DFT results

CdZn4S4Te (space group R3m), (11-20) surface, 8.0 Å film
functional: GGA-PBE
calculated lowest direct band-gap energy E$_{dir}$: 1.711 eV

tetragonal Cu$_2$HgI$_4$, (1 0 1) face, d$_{slab}$ = 10.8 Å
functional: GGA-PBEsol
calculated lowest direct band-gap energy E$_{dir}$: 1.025 eV
experimental value: Cu2HgI4 (I-42m): band gap = 1.96 eV (film, optical measurement)

LaYO$_3$ (space group P-3m1, trigonal), (11-20) face, d$_{slab}$ = 7.5 Å
functional: HSE06@PBE
calculated lowest direct band-gap energy E$_{dir}$: 4.179 eV

In$_3$GaSe$_3$S (space group Pm, monoclinic), 2D form, 2-layer-thick film
functional: HSE06@PBE
calculated lowest direct band-gap energy E$_{dir}$: 1.878 eV

InAlN$_2$ (space group P3m1, trigonal), (11-20) face, d$_{slab}$ = 6.6 Å
functional: GGA-PBEsol
calculated lowest direct band-gap energy E$_{dir}$: 0.993 eV
experimental value: Al0.5In0.5N (alloy, wurtzite, P63mc): optical gap = 2.56 eV (film, sputtered on sapphire, degenerate n-type 10^20-10^21 cm-3, Burstein-Moss shifted)

beta-cristobalite SiO$_2$ (space group I-42d, tetragonal)
functional: HSEsol
calculated lowest direct band-gap energy E$_{dir}$: 7.627 eV
experimental value: SiO2 (P42/mnm): optical gap = 8.75 eV (single crystal, 290 K, optical absorption threshold)

α-cristobalite GeO$_2$ (space group P4$_1$2$_1$2, tetragonal)
functional: GGA-PBE
calculated lowest direct band-gap energy E$_{dir}$: 3.273 eV
experimental value: GeO2 (rutile, P42/mnm): optical gap = 5.35 eV (direct-allowed transition)

Cd2Sn3O8 (space group C2/m)
functional: PBE0@PBE
calculated lowest direct band-gap energy E$_{dir}$: 3.545 eV

Al$_2$NP (space group R3m, rhombohedral), (11-20) face, d$_{slab}$ = 6.9 Å
functional: HSE
calculated lowest direct band-gap energy E$_{dir}$: 2.202 eV

Li$_5$NCl$_2$ (space group R-3m, rhombohedral)
functional: r²SCAN
calculated lowest direct band-gap energy E$_{dir}$: 2.675 eV

NiAs-type MgTe (space group P6$_3$/mmc, hexagonal)
functional: HSE
calculated lowest direct band-gap energy E$_{dir}$: 2.608 eV
experimental value: MgTe (zincblende, F-43m): band gap = 3.4 eV (direct, low temperature)

HfZrO$_4$ (space group P2$_1$, monoclinic), (1 0 0) face, d$_{slab}$ = 15.3 Å
functional: PBE0@PBE
calculated lowest direct band-gap energy E$_{dir}$: 6.094 eV